Compound; Symmetry; Case; Functional; Remark; Result; experimental value
wurtzite AlN; P63mc; +3% uniaxial strain along [11-20]; mBJ; -; computed lowest direct band-gap energy E_dir 5.112 eV; unstrained AlN (wurtzite, P63mc): band gap = 6.2 eV (300 K, direct)
rhombohedral cadmium(II) chloride; R-3m; at p = 3 GPa; PET-MAD-S 1.6+D3(BJ) (machine-learned potential); -; "κl,avg (300 K) 3.744 W/(m·K); in-plane (⊥ c) lattice thermal conductivity at 300 K 4.326 W/(m·K); c-axis phonon thermal conductivity κph at T = 300 K 2.580 W/(m·K); average lattice thermal conductivity of the isotopically pure crystal at 300 K 3.786 W/(m·K)"; -
ScAlN2; P4/mmm; -1% uniaxial strain along [110]; PBEsol; -; "hole eff. mass (directional harmonic avg.) 0.264 m_e; Hill shear modulus 180.9 GPa; isotropic Young's modulus in the Voigt–Reuss–Hill (VRH) scheme 430.5 GPa; elastic strain energy 1.224 meV/atom; σ (uniaxial, tension positive) -3.868 GPa"; -
delta-AuSn; P63/mmc; +1% biaxial strain in the (11-20) plane; PET-OMAD-S (machine-learned potential); -; average volume per atom 23 Å³ per atom; unstrained AuSn (P63/mmc): volume = 22.35 Å³/atom (diffraction)
hcp rhenium; -; -2.4% isotropic strain within the (0001) plane; PBEsol; doubtful; mean magnitude of the group velocity on the Fermi surface 5.946 10⁵ m/s; -
hexagonal WTa2N3; P-62m; -; PBE; -; density of states within about 0.2 eV of the Fermi energy 0.494 states/eV per atom; -
cubic NiCo3Si8; Pm-3m; -; PET-OMAD-S (machine-learned potential); -; compression modulus 183 GPa; -
hexagonal VNb2CN2; P-6m2; -; MACE-MPA-0 (machine-learned potential); -; average volume per atom 10 Å³ per atom; -
rock salt barium sulphide; -; +0.8% isotropic strain within the (001) plane; PBEsol; -; computed band gap 2.0 eV; unstrained BaS (Fm-3m): band gap = 3.88 eV
zinc blende cadmium telluride; -; -; LDA; -; "Hill shear modulus 15.04 GPa; isotropic Young's modulus in the Voigt–Reuss–Hill (VRH) scheme 40.68 GPa; elastic constant C11 58.06 GPa; elastic constant C12 39.89 GPa; elastic constant C44 21.08 GPa; ν_VRH 0.352"; shear modulus = 14.2 GPa, Young's modulus = 38.4 GPa, C11 = 53.51 GPa (zincblende, 298 K), C12 = 36.1 GPa, C44 = 20.95 GPa (zincblende), Poisson's ratio = 0.41 (zincblende)
HfSiC2; R3m; +2.4% biaxial strain in the (0001) plane, other dimensions held; r²SCAN; doubtful; hole eff. mass (directional harmonic avg.) 1.087 m_e; -
cubic strontium fluoride; Fm-3m; -3.6% isotropic strain within the (001) plane; PW91; -; computed lowest direct band-gap energy E_dir 7.237 eV; -
trigonal Mg2SrAs2; P-3m1; with the lattice vectors of SrCd2As2; WC; -; computed band gap 1.2 eV; -
trigonal Cd2CaP2; P-3m1; +2.4% isotropic strain within the (0001) plane; GW (G0W0 from PBE); -; computed band gap 1.1 eV; unstrained Cd2CaP2 (P-3m1): band gap = 1.58 eV (powder, photoluminescence)
MoZr3N4; P-6m2; -; PBEsol; -; "wavenumber of the lowest-lying optical phonon at the Brillouin zone centre (negative if imaginary) 36.78 cm⁻¹; basal-plane ρe-ph at 300 K 129.2 μΩ cm; c-axis electron-phonon resistivity at 300 K 92.54 μΩ cm; EPC constant λ 1.634; electronic MFP λe (T = 300 K) 1.746 nm"; -
β-sodium azide; -; -; PET-MAD-S 1.6 (machine-learned potential); -; enthalpy of formation -0.2 eV per atom; formation enthalpy = 0.0562 eV/atom (298.15 K)
cubic magnesia; Fm-3m; -1% isotropic strain within the (001) plane; PBEsol on HSE06 bands + SOC; -; "direction-averaged μe at 300 K 292.2 cm² V⁻¹ s⁻¹; μn (∥ strain plane, avg., 300 K) 295.7 cm² V⁻¹ s⁻¹; out-of-plane electron mobility at 300 K under in-plane strain 285.3 cm² V⁻¹ s⁻¹"; unstrained MgO (Fm-3m): electron mobility = 10 cm²/(V s)
tetragonal ZnMg3O4; P4/mmm; -1.6% isotropic strain within the (001) plane; rigid-ion Morse (force field); -; "elastic strain energy 5.318 meV/atom; mean in-plane stress (negative in compression) -5.912 GPa"; -
zinc blende boron phosphide; F-43m; at p = 5 GPa; GFN1-xTB (tight binding); -; CBM effective mass 0.51 m_e; BP (zincblende, F-43m) at ambient pressure: electron mass = 0.67 m_e (300 K)
cubic Au3Cd; Pm-3m; -; PET-OMAD-S (machine-learned potential); -; compression modulus 131 GPa; -
c-boron arsenide; -; at p = 6 GPa; PBEsol; without LO-TO splitting; ω_max(Γ) 721 cm⁻¹; BAs (zinc blende, F-43m) at ambient pressure: highest zone-centre phonon = 698 cm⁻¹ (single crystal, 294 K, Raman spectroscopy)
diamond cubic tin; -; (110) plane strained biaxially by +1.6%, remaining dimensions unchanged; r2SCAN+SOC; -; density of states within about 0.2 eV of the Fermi energy 0.051 states/eV per atom; -
B2 NiAl; Pm-3m; at 5 GPa; PET-OMAD-S (machine-learned potential); -; "Hill shear modulus 69.00 GPa; isotropic Young's modulus in the Voigt–Reuss–Hill (VRH) scheme 183.4 GPa; elastic constant C11 214.8 GPa; elastic constant C12 160.3 GPa; elastic constant C44 126.1 GPa; ν_VRH 0.329"; "NiAl (Pm-3m): shear modulus = 70 GPa (single crystal, aggregate average of measured single-crystal constants); NiAl (Pm-3m) at ambient pressure: C44 = 112.1 GPa (single crystal); NiAl (B2, Pm-3m) at ambient pressure: Young's modulus = 206 GPa; NiAl (Pm-3m) at ambient pressure: C11 = 204.6 GPa (single crystal), C12 = 137 GPa, Poisson's ratio = 0.313 (298 K)"
tetragonal Nb2TaHfC4; I-4m2; -; r²SCAN; -; "density of states within about 0.2 eV of the Fermi energy 0.289 states/eV per atom; Hill shear modulus 222.4 GPa; isotropic Young's modulus in the Voigt–Reuss–Hill (VRH) scheme 535.8 GPa; elastic constant C11 668.9 GPa; elastic constant C12 117.3 GPa; elastic constant C13 118.0 GPa"; -